First-principles data

[PET-OMAD-S (machine-learned potential)] Mo2WZrS8 (P3m1, No. 156), V_S[0] center (site 4 of 8), 36-atom simulation cell, with respect to the elemental phases (remark: doubtful: it includes the strain energy of another functional's geometry): energy of formation = 3.18 eV
[r2SCAN+SOC] Mg2YCu9 (C2/m), neutral Mg vacancy, 36-atom cell: density of states within about 0.4 eV of the Fermi energy = 0.407 states/eV per atom
[DFT (PBEsol)] CuO (P42/mmc, No. 131), As_Cu center, substitution level 1/16: density of states within about 0.4 eV of the Fermi energy = 0.589 states/eV per atom
[DFT (PBEsol)] Cu2Ba3Cs2Sb2S10 (P-1, No. 2), Ge_Sb center, substitution level 1/4 (remark: doubtful: the moment doesn't fit the electron count, so bands are partly filled on this k-mesh): computed largest energy gap near the Fermi level = 1.144 eV, computed ε(lowest unoccupied) − ε(highest occupied) = 0.000 eV
[HSE06 hybrid DFT] Sc2SbTe (R-3m, No. 166), (11-20) surface plane, 4.1 Å thick (remark: doubtful: it includes the strain energy of another functional's geometry): surface energy per unit area = 0.78 J/m2
[HSE06+D3(BJ)] Ti2Sn3SSe9 (P1), neutral S-on-Se antisite (site 8 of 9), 30-atom cell, from the pure elements (remark: doubtful: it includes the strain energy of another functional's geometry): energy of formation = -0.28 eV
[PBEsol+D3(BJ)] Ga2AlS3 (Cm, No. 8): computed bandgap = 1.69 eV
[DFT (PBEsol)] OsCs2Cl5Br (I4mm, No. 107), S_Br center, substitution level 1/4: density of states within about 0.4 eV of the Fermi energy = 0.454 states/eV per atom, electron spin polarization in an energy window around EF = -59.61 %, total magnetization of the cell = 8.8 Bohr magnetons, max. atomic spin moment ms = 1.257 Bohr magnetons
[rev-vdW-DF2] Cu3La2Ge (Fmmm, No. 69), Ge_Cu[0] center (site 2 of 2), 36-atom simulation cell, with respect to the elemental phases (remark: doubtful: it includes the strain energy of another functional's geometry): energy of formation = -1.00 eV
[HSE06 hybrid DFT] GaAg2Sr2 (C2/c, No. 15): computed bandgap = 0.00 eV
[r2SCAN+rVV10] Na3SbCo2O6 (C2/m, No. 12): magnetic moment per atom = 0.50 μB/atom
[DFT (PBEsol)] Cd2Pd3MnTi2 (Fmmm, No. 69) (remark: doubtful: the cell and its end members may not have kept one structure): enthalpy of mixing ΔH_mix from the P4/mmm end members TiMn2Cd and TiPd2Cd = 29.82 meV/atom
[vdW-DF2] Hf2Ge (I4/mcm, No. 140), Zr_Hf center, substitution level 1/16: density of states within about 0.4 eV of the Fermi energy = 0.457 states/eV per atom
[r2SCAN+D3(BJ)] 6R-TaS2 (R3m), Si substituting for S (site 3 of 4), 1 in 16: substitutional energy = 4.18 eV
[HSE06 hybrid DFT] Cs2BiF6 (Fm-3m), (111) surface, 10.7 Å film (remark: doubtful: it includes the strain energy of another functional's geometry): surface energy per unit area = 0.04 J/m2
[DFT (PBEsol)] Pd13Mo3 (Amm2, No. 38), Cu_Pd center (site 1 of 7), substitution level 1/26: substitutional energy = 0.27 eV
[HSE06 hybrid DFT] ordered Cs1.5Rb0.5KSb (P3m1, No. 156), (11-20) surface plane, 12.3 Å thick: electron affinity (EA) = 1.94 eV
[DFT (PBEsol)] YAgS2 (P-421m), neutral Y vacancy, 32-atom cell (remark: doubtful: the moment doesn't fit the electron count, so bands are partly filled on this k-mesh): computed largest energy gap near the Fermi level = 1.407 eV, computed ε(lowest unoccupied) − ε(highest occupied) = 0.000 eV
[DFT (PBEsol)] Au4Pd2Ba (I4/mmm, No. 139), (101) surface plane, 12.9 Å thick: WF = 4.90 eV
[AM05] MnSb2O6 (P-31m) (remark: doubtful): computed largest energy gap near the Fermi level = 0.372 eV [measured: MnSb2O6 (P321): band gap 1.78 eV (nanostructure, photoacoustic spectroscopy)]
[HSE06 hybrid DFT] PbBaCl4 (P4/mmm, No. 123), (101) surface plane, 12.2 Å thick: surface energy per unit area = 0.16 J/m2
[r2SCAN meta-GGA] Pd3VHfTe10 (P1, No. 1), v_Te[0] center (site 7 of 10), 30-atom host supercell: density of states within about 0.4 eV of the Fermi energy = 0.408 states/eV per atom, electron spin polarization in an energy window around EF = 15.87 %, total magnetization of the cell = 2.803 Bohr magnetons, max. atomic spin moment ms = 1.766 Bohr magnetons
[r2SCAN+D3(BJ)] NbBiBa2O6 (I4/m, No. 87), V_O[0] center (4-fold site), 40-atom simulation cell, with respect to the elemental phases: energy of formation = 4.29 eV
[HISS] InAgRbCl6 (C2, No. 5) (remark: doubtful: the average over energy may be far from the value at the Fermi level itself, and can even change the other way): density of states within about 0.4 eV of the Fermi energy = 0.309 states/eV per atom
[DFT (PBEsol)] Bi3IrO7 (Cmcm, No. 63), P_Bi center (4-fold site), substitution level 1/12 (remark: doubtful: the cell's symmetry or starting geometry may have kept it from a lower structure): mean dopant-site bond length (CN = 4) = 1.636 Å, change in average atomic volume = -2.150 %
[HSE06+D3] TiBr2 (C2/m), sheet, 2 layers: computed bandgap = 0.68 eV
[r2SCAN meta-GGA] ordered Sr0.5Ca0.5Pd2In (P-6m2, No. 187), In_Ca[0] center, 32-atom host supercell: average outward displacement of the defect's nearest neighbors = -0.062 Å, largest atomic shift in the host crystal = 0.168 Å
[HSE12s] CaIr2B2, (010) film, about 9 Å thick, with Sr for the outermost Ca: WF = 4.05 eV
[r2SCAN+SOC] Rh2MoZr3 (P-3m1, No. 164), Au_Rh center (site 1 of 3), substitution level 1/12: substitutional energy = 0.81 eV
[DFT-LDA] Al2GaRu3 (Cmmm, No. 65), (010) surface plane, 19.0 Å thick: WF = 5.04 eV
[HSE06 hybrid DFT] Mg2ZnS3 (Cc), Cu substituting for Zn, 1 in 6: lattice parameter a = 6.856 Å, b-axis lattice constant = 11.80 Å, lattice parameter c = 6.845 Å, mean dopant-site bond length (CN = 4) = 2.331 Å, change in average atomic volume = -0.348 %
[r2SCAN+D3(BJ)] SnAl2Si3O11 (P1, No. 1) (remark: doubtful: the cell and its end members may not have kept one structure): enthalpy of mixing ΔH_mix from the P-1 end members Al2Si4O11 and Al2Sn4O11 = 55.36 meV/atom